DFT results

* CsPbIrH6 in P3m1: HSE06 calculated E_g 2.9 eV
* HfSSe in Pmn2_1: mTASK calculated E_g 1.8 eV
* B20 NiSi in P2_13, -1.2% [111] uniaxial strain: HSEsol calculated E_g 0.0 eV [measured: unstrained NiSi (Pnma): band gap 0 eV (metallic, no gap)]
* Cs2RbRhF6 in R-3, +2.25% shear strain between [11-20] and [0001]: HSE06 calculated E_g 4.7 eV
* Cu2CdSiS2Se2 in Fmm2, 0.5 GPa: GW (G0W0@r2SCAN) calculated E_g 1.4 eV
* Pb2Sb2O4BrCl in Amm2, -0.8% [001] uniaxial strain: sX-LDA calculated E_g 2.5 eV
* CuPt-ordered GaP0.5As0.5, +1% equibiaxial strain in (0001): PBEsol+D3 calculated E_g 0.9 eV [measured: unstrained GaP0.5As0.5 (alloy, F-43m): band gap 2.0 eV (300 K)]
* Hg2Cd3SSe4 in Imm2: HSE06 calculated E_g 0.8 eV
* ordered Cd0.25Zn0.75Te in P3m1: HSE06 calculated E_g 1.8 eV
* PdCu4Sn in F-43m: HSEsol calculated E_g 0.0 eV
* Cu2AlGaS4 in I-4: RS-DDH+SOC calculated E_g 2.6 eV
* Nb3Te2 in I4/mmm, +2% equibiaxial strain in (001): rVV10 calculated E_g 0.0 eV
* In4AlPAs4 in Imm2, 1.5 GPa: GW (G0W0@PBE) calculated E_g 0.9 eV
* Sr2NiCuSb2 in P-6m2, (0001) plane strained biaxially by +2.4%, remaining dimensions unchanged: r²SCAN calculated E_g 0.0 eV
* Ca2MnTeO6 in Fm-3m: PBEsol+DMFT (remark: not the ground state) calculated E_g 2.1 eV
* Ti6Mn3Al2Tl in Cmmm: HISS+SOC calculated E_g 0.0 eV
* RaAl2Br6 in R3: rev-vdW-DF2 calculated E_g 3.4 eV
* K2AsBr5 in C2: HSE06 calculated E_g 2.9 eV
* Cd2PbZnSTe3 in Amm2: HSE06 calculated E_g 0.8 eV
* PtCoNi2Ge2 in P4mm: PBEsol+DMFT calculated E_g 0.0 eV
* Pt5AlSn in P4/mmm: r²SCAN calculated E_g 0.0 eV
* 1T-HfSe2 in P-3m1, +0.75% equibiaxial strain in (0001): r2SCAN+D3(BJ) calculated E_g 0.9 eV [measured: unstrained HfSe2 (P-3m1): band gap 1.1 eV]
* In3GaTeSeS2 in Cm: HSE06+D3(BJ) calculated E_g 1.3 eV
* Ta2NbCo6Ga3 in Immm: LDA calculated E_g 0.0 eV